DFT results

[DFT-r2SCAN] C11H17N5O in P-1: r2SCAN band gap without spin-orbit coupling = 4.92 eV
[DFT-r2SCAN] K10SSe4 in I4/m: r2SCAN band gap without spin-orbit coupling = 2.62 eV
[DFT-r2SCAN] C30H18N6 in P-1: r2SCAN band gap without spin-orbit coupling = 2.23 eV
[DFT-r2SCAN] IO8Sc2Tl in Cmmm: r2SCAN band gap without spin-orbit coupling = 1.94 eV
[DFT-r2SCAN] C21H15NO8 in P1: r2SCAN band gap without spin-orbit coupling = 2.94 eV
[DFT-r2SCAN] TiS2 in R-3m: r2SCAN band gap without spin-orbit coupling = 0.17 eV [measured: TiS2 (P-3m1): band gap 0.3 eV (give or take 0.1, an indirect gap, at an unstated temperature, by angle-resolved photoemission, on a nearly stoichiometric sample)]
[DFT-r2SCAN] anatase-type O2Zr in I41/amd: r2SCAN band gap without spin-orbit coupling = 4.49 eV [measured: O2Zr (P21/c): band gap 5.5 eV]
[DFT-r2SCAN] La2MgO6Ti in R-3: r2SCAN band gap without spin-orbit coupling = 3.70 eV
[DFT-r2SCAN] B2H11LiN2 in P21/c: r2SCAN band gap without spin-orbit coupling = 5.40 eV
[DFT-r2SCAN] AgBaLaSTe2 in Cmcm: r2SCAN band gap without spin-orbit coupling = 1.36 eV
[DFT-r2SCAN] Ag2SbSe4Y in P2/m: r2SCAN band gap without spin-orbit coupling = 0.16 eV
[DFT-r2SCAN] C10H15CaNO9P2 in P-1: r2SCAN band gap without spin-orbit coupling = 3.77 eV
[DFT-r2SCAN] BaCaO4 in P-1: r2SCAN band gap without spin-orbit coupling = 3.11 eV
[DFT-r2SCAN] Ba2GeP2 in P21/c: r2SCAN band gap without spin-orbit coupling = 0.68 eV
[DFT-r2SCAN] Ca2F2Se in I4/mmm: r2SCAN band gap without spin-orbit coupling = 3.24 eV
[DFT-r2SCAN] LiZrO(PO4) in C2/c: r2SCAN band gap without spin-orbit coupling = 4.96 eV